Simulation summary

Compound & Symmetry & Case & Functional & Remark & Result & observed \\
\hline
LiAc₄HgGe₂ & R3̄m, rhombohedral & - & r²SCAN & - & average DOS within approximately ±0.2 eV of the Fermi level 0.859 states/eV per atom & - \\
GeBi₂Te₄ & - & 2D sheet, +2% uniaxial strain along a shortest lattice vector, other dimensions held & GLLB-SC & - & electron effective mass 0.13 m_e & - \\
BiSbSTe₂ & - & 2D sheet, +1.5% biaxial strain in its plane & PBEsol & - & strain energy 3.423 meV per atom; average in-plane stress (tensile positive) 1.208 N/m & - \\
As₂Se₃ & C2/m, monoclinic & - & PET-OMat-S+D3(BJ) (machine-learned potential) & - & average volume per atom 23.2 A^3/atom & volume = 23.13 Å³/atom (diffraction) \\
KLaSn₂O₆ & P4/mmm, tetragonal & - & r²SCAN & - & cell parameter a 4.055 Å; lattice constant c 8.167 Å; D_calc 6.325 g cm⁻³; average nearest-neighbor distance 2.186 Å; minimum distance from O to its nearest neighbors 2.006 Å; first-shell O bond distance (max.) 2.077 Å & - \\
Fe₃O₄ & Fd3̄m, cubic & -1.6% biaxial strain in the (110) plane & TPSS & not the ground state & average DOS within approximately ±0.4 eV of the Fermi level 0.696 states/eV per atom; spin polarization near the Fermi level -95.22 %; largest local magnetic moment (spin contribution) 3.490 μB & unstrained Fe3O4 (Fd-3m): ordered moment = 3.82 μB (single crystal, for Fe, 298 K, A (tetrahedral) site, 1.2% Ti, room temperature uncertain) \\
AgCdSb & F4̄3m, cubic & - & PBEsol & - & average DOS within approximately ±0.2 eV of the Fermi level 0.310 states/eV per atom; average vF 9.222 10⁵ m/s & - \\
δ′-Ti₂N & I4₁/amd, tetragonal & +2% biaxial strain in the (100) plane, other dimensions held & PBE & - & calculated bandgap 0.00 eV & - \\